First-principles data

transition-state theory on rev-vdW-DF2//r2SCAN+rVV10 predicts that the reaction Ru(tmm)(CO)3 → Ru(tmm)(CO)2* + CO (Ru(tmm)(CO)3 = tricarbonyl(trimethylenemethane)ruthenium) at a full inhibitor layer of acetic acid (bound by AcOH + OH* → C2H3O2* + H2O; 3.8 per nm²), less one molecule per cell, on disordered RuO₂ layer on Ru(0001), with 3.8 OH per nm² (a model of ruthenium's native oxide) (1.57 nm² cell, gas at 10 Pa) (remark: not checked against measurements; from a constrained structure, not a true saddle; its electronic state is in doubt; one patch of a glass that a learned potential made; the reference layer relaxed to a lower form; the true top may be higher; with estimated vibrations) has a log10(net TOF / s⁻¹) at 150 °C, without competing reactions of -12.7, a log10(net TOF / s⁻¹) at 250 °C, without competing reactions of -10.5 and a log10(net TOF / s⁻¹) at 350 °C, without competing reactions of -9.0.
optB88-vdW//rev-vdW-DF2 predicts that AlF* dissociation to Al* and F* on the Ru(0001) surface (remark: this method puts whole depositions too far uphill) has a reaction energy for separately adsorbed reactants and products of 1.65 eV.
r2SCAN+rVV10 gives polar orthorhombic (Pca21) HfO2 with Ti on 12.5% of the cation sites ((001) film at +2% biaxial strain, one quasi-random Hf28Ti4O64 cell) a Z*(Ti), mean of 5.32 e, a Z*(Hf), mean of 5.26 e and a Z*(O), mean of -2.63 e.
r2SCAN on r2SCAN+rVV10 geometries predicts that a vacancy of Al paired with O in place of N at the 180° domain wall on (10-10) in wurtzite AlN (the zigzag inversion boundary IDB*, charge -2, defect at (0.333, 0.667, 0) and (-0.333, 0.333, 0) of the non-polar parent's cell, one defect per 93 Å² of wall, wall moving held flat) (remark: not checked against measurements) has an energy barrier for moving the defect-free domain wall over the same wall area of 3.110 eV.
rev-vdW-DF2 predicts that Al in place of one Ni atom in the top plane of the ferromagnetic Ni(100) surface (remark: this method missed its lab check on pure metals) has an E_sub (Al from Al(s), Ni to FM Ni(s)) of -1.76 eV and a segregation energy ΔE_seg referenced to a like site 5.2 Å beneath the surface (negative values favour this site) of -0.16 eV.
rev-vdW-DF2 predicts that a single C adatom on uncoated GaN(101̄0) (remark: not checked against measurements; the adatom is metastable, as it's lower once it enters or rearranges the surface) has an adsorption energy relative to the free atom (negative = bound) of -5.348 eV.
LAK on r2SCAN geometries predicts that an O atom (bonded to 3 In and 1 Ga at 1.99 to 2.44 Å) in a-InGaZnO (In:Ga:Zn = 2:1:1) (defect-free, quenched sample 3) (remark: such values missed their lab check; a learned potential made the glass) has an oxygen-17 quadrupolar coupling C_Q of -2.39 MHz.
HSE06 predicts that O on N's site in a stack of orthorhombic Hf0.5Zr0.5O2 between TiN(111) electrodes with 5.6 more O per nm² (1.1 Å inside the electrode from interface 1, at a site bonded to 6 Ti, 6.3×10¹³ per cm²) (remark: one site in one model; run without spin; only its sign was checked against measurements) has a ΔSBH for electrons (positive = increase in effective work function) of -0.01 eV.
LDA predicts that layered h-AlN (constrained flat) with 41.7% Sc on the cation sublattice and the dopants restricted to every other c-plane (stress-free, Al28Sc20N48 cell) has a lattice constant a of 3.453 Å and a lattice constant c of 4.258 Å.
HSE06 on r2SCAN geometries (VASP) gives substitutional Bi on the As site at the (111) extrinsic stacking fault in GaAs (gallium(III) arsenide) [F4̄3m, no. 216] (charge 0) (remark: not checked against measurements) a segregation energy at the site closest to the fault plane (negative = bound) of -0.004 eV and a segregation energy at the lowest-energy site near the fault (negative = bound) of -0.026 eV.
r2SCAN ΔSCF on HSE06 geometries predicts that a Si atom (bonded to 1 F at 1.60 Å and 3 C at 1.83 to 1.86 Å; bonded to the added F; 0.9 Å into the 4H-SiC from the interface) at a Si dangling bond (backed by three C) with added F (charge 0; 0.2 Å into the 4H-SiC from the interface) in a stack of 4H-SiC(112̄0)/SiO₂ interface structure (remark: atoms' shifts narrowly missed their lab check; one small model of the interface; the frozen core made Si's shifts 12% too large in test molecules) has a Si 2p BE shift (reference: mean peak position inside defect-free 4H-SiC) of 0.75 eV.
RPBE predicts that off-center H on Mo's site in Mo [Im-3m] (remark: not checked against measurements) has a formation energy above that of the most favorable H site of 1.77 eV.
r2SCAN+rVV10 gives La(Zr) substitutional point defect at the 180° domain wall with (100) wall plane in FE orthorhombic Pca2_1 ZrO₂ (with the tetragonal pattern reversed and the polar layers in register, charge -1, defect at (0, 0, 0) of the non-polar parent's cell, one defect per 51 Å² of wall, wall moving with oxygen crossing the cation plane) (remark: not checked against measurements) an energy barrier for moving the defect-free domain wall over the same wall area of 0.077 eV.
HSE06 predicts that H_i in a-In-Zn-O (In:Zn = 1:5) (150-atom sample no. 3) (remark: a learned potential made the glass; the activation energy is too high, to judge by measurements) has a long-range migration barrier from the lowest-energy site, charge state +1 of 1.26 eV.
rev-vdW-DF2//r2SCAN+rVV10 gives the reaction N-[C3H7Cl2Si]* + Hf(NMe2)4 → N-Hf(NMe2)3* + [C3H7Cl2Si]NMe2 (Hf(NMe2)4 = tetrakis(dimethylamido)hafnium) at a full inhibitor layer of trichloro(propyl)silane (bound by Si(nPr)Cl3 + H* → SiC3H7Cl2* + HCl; 2.6 per nm²), less one molecule per cell, on non-crystalline Si₃N₄ with 4.3 surface NH₂ and 4.3 surface NH per square nanometer (1.16 nm² cell) (remark: not checked against measurements; its edge-sharing tetrahedra may be unusually reactive; one patch of a glass that a learned potential made; the slab has a lower form) a ΔE_rxn (separated reactants → adsorbed products) of -0.29 eV.
r2SCAN-D4//PBE0-D3(BJ) gives the gas-phase reaction [Ga(NEt2)]2 → 2 Ga(NEt2) (remark: not checked against measurements) a ΔH_diss(298 K) of 78.1 kJ/mol.
PBE0-D3(BJ)//ωB97X-D3(BJ) gives the gas-phase dissociation Pt(MeCp)Me → PtMe + MeCp (remark: not checked against measurements; a ground state's spin is unsure) a BDE(0 K) of 2.41 eV.
LAK on r2SCAN geometries predicts that a Zn atom (bonded to 4 O; 2.28 Å from the defect) at an O vacancy (charge +2; the missing O was bonded to 1 In and 3 Zn; nearest metals Zn at 2.3 Å, Zn at 2.3 Å, Zn at 2.5 Å, In at 2.5 Å and Zn at 3.0 Å) in amorphous In-Zn mixed oxide with a molar In-to-Zn ratio of 1:1 (remark: such values missed their lab check; a learned potential made the glass; the sign means little, as η is near 1) has a ⁶⁷Zn C_Q of -18.9 MHz.
PBE0-D3(BJ)/SMD//B3LYP-D4 predicts that the conversion of SiHF(SiH₃)₂ and H₂O to HF and SiH(OH)(SiH₃)₂ in an aqueous medium (undissociated molecules at 1 mol/L in pure water, no explicit solvent) (remark: checked against only a few measurements; the continuum hydrates HF too weakly) has a ΔG of reaction (25 °C) of 29.0 kJ/mol.
In the lab, IrSi (Pnma) shows a work function of 5.08 eV (photoemission in UHV). RPBE//rev-vdW-DF2 gives the (011) face of IrSi (iridium monosilicide) [Pnma, no. 62] (outer planes as cut: Si2/Ir2/Ir2/Si2 at depths of 0.0/0.8/1.1/1.8 Å, axes: 5.6 × 3.3 × 6.3 Å) (remark: not checked against measurements) a work function φ of 4.6 eV.
harmonic transition-state theory on optB88-vdW//rev-vdW-DF2 gives the reaction HI* → H* + I* on Si-terminated TiSi(210) (axes b < c < a) (remark: the same calculation in rev-vdW-DF2 missed its lab check on barriers; the saddle is mainly another motion than the bond's breaking) a base-10 logarithm of the forward reaction rate constant in s⁻¹ at 200 °C of 11.9, a base-10 logarithm of the forward reaction rate constant in s⁻¹ at 300 °C of 12.1, a base-10 logarithm of the forward reaction rate constant in s⁻¹ at 400 °C of 12.3, a base-10 logarithm of the per-site reverse rate constant in s⁻¹ at 300 °C and unit coverages of 2.6 and a log₁₀ of the surface reaction probability per collision from the gas phase at 300 °C of 0.0.
RPBE on r2SCAN geometries gives one impact of a neutral 25 eV He atom on bare Si(100), with buckled dimers (p(2×2)) (incident along the normal, on a line that passes 1.79 Å from Si at the top and 0.84 Å from Si 1.4 Å below the top, slab at 0 K, at the moment of the greatest force on the projectile) (remark: not checked against measurements; one trajectory, not a mean) a potential energy referenced to the undisturbed surface and a distant projectile of 17.19 eV.
RPBE predicts that the vacancy-mediated Mo self-diffusion jump in intermetallic Al₈Mo₃ [C2/m, no. 12] (3.68 Å jump with fractional vector 0.09, 0, -0.34, from the 2a Mo site to the 4i Mo site, cell with β = 101°) (remark: not checked against measurements; another atom leaves its site on the way) has a migration energy E_m of 6.85 eV and a reverse migration barrier of 7.15 eV.
r2SCAN+rVV10 gives the etch step (*O)3Si(OH) + H2O(g) + NH3(g) → (*O)2Si(OH)2 + *OH + NH3(g) (H2O breaking the Si-O back bond, with NH3 as the proton's relay) on low-cristobalite SiO₂(101) carrying 4.9 single silanol (≡Si–OH) sites per nm² (1.63 nm² cell) (remark: not checked against measurements) a total binding energy of the two coadsorbed reactants relative to the free molecules and surface (negative if bound) of -1.36 eV, a reaction energy from separated reactants to separated products of 0.11 eV, an E(separated products) − E(separated reactants) at the best site found of -0.16 eV and a ΔE (separated reactants → adsorbed products) of -0.60 eV.
LDA predicts that Co substitutionals on Si sites at the (011) TB in C54 TiSi₂ (3.53 solute atoms per nm², with a the shortest axis and c the longest) (remark: the functionals differ on the solute's moment) has a magnetic moment of the Co solute of 0.00 μ_B.
r2SCAN predicts that polar o-ZrO₂ with 3.12% of the cations replaced by Ca and 1.56% of the O sites left vacant as compensation (stress-free, one quasi-random Zr31CaO63 cell, uniform polarization reversal with the polar and spacer layers swapping roles) (remark: not checked against measurements) has a transition-state energy for polarization switching, relative to the initial polar state of 39.2 meV per formula unit, an energy difference between the reversed and initial states at fixed dopant positions of 17.4 meV per formula unit and a c-axis spontaneous polarization, half the polarization change on switching of 47.0 μC/cm2.
HSE06-D3//r2SCAN+rVV10 gives SiHMe3 adsorbed on Si0.5Ge0.5(100)-(2×1), with one Cl on each dimer atom (coverage 0.82 per nm², intact) (remark: not checked against measurements; one random arrangement of the alloy) an adsorbate binding energy E_b (more negative = stronger binding) of -0.32 eV.
r2SCAN gives a Hf-on-Mg substitution (Hf_Mg) in MgO (magnesia) (charge +2) (remark: such values missed their lab check) an initial-state O 1s core-level binding-energy shift relative to the perfect crystal, averaged over 6 atoms 2.1 Å from the defect center of 1.83 eV.
r2SCAN+rVV10 predicts that the reaction RuO4 → RuO3* + O* at a full inhibitor layer of acetylacetone (enol) (bound by Hacac → C5H7O2* + ½ H2; 3.4 per nm²) on clean TiN (100) facet (1.78 nm² cell) (remark: not checked against measurements; from a constrained structure, not a true saddle; the top may be a constrained point on the way into the layer) has an energy of the transition state with respect to the separated reactants of -0.87 eV and an E_TS(inhibited) − E_TS(uninhibited), each at its best site of 6.11 eV.
B2GP-PLYP-D3(BJ)//ωB97X-D3(BJ) gives the process e⁻ + Ir(CO)(PF₃) → Ir(PF₃)⁻ + CO (DEA, gas phase) (remark: not checked against measurements; includes a large, rough spin-orbit shift; a ground state's spin is unsure) a thermodynamic threshold (T = 0 K) of 0.62 eV.
TASK on r2SCAN geometries gives InAs (F-43m) with Se replacing 1.56% of the As atoms (2.8×10²⁰ cm⁻³) (periodic array of neutral dopants, at the undoped r2SCAN+rVV10 lattice, no spin-orbit coupling) (remark: not checked against measurements) a ΔE_VBM (doped minus undoped, host cores aligned) of -0.032 eV, a remaining spectral weight at the top of the valence band of 98 %, a Se-projected weight of the valence-band edge of 0.5 %, a ΔE_CBM (doped minus undoped, host cores aligned) of -0.047 eV, a spectral weight retained by the conduction band edge of 99 % and a selenium character of the conduction band edge of 0.7 %.
RPBE + dilute-defect thermodynamics gives a vacancy on the Al sublattice (V_Al) in intermetallic ScAl [Pm3̄m, no. 221] (remark: the same calculation in r2SCAN missed its lab check on diffusion in compounds) an Arrhenius formation energy at 300 °C at exact stoichiometry of 0.79 eV, an effective formation energy at 300 °C with 0.2 at.% excess Al of 1.31 eV and an effective formation energy at 300 °C with 0.2 at.% excess Sc of 0.44 eV.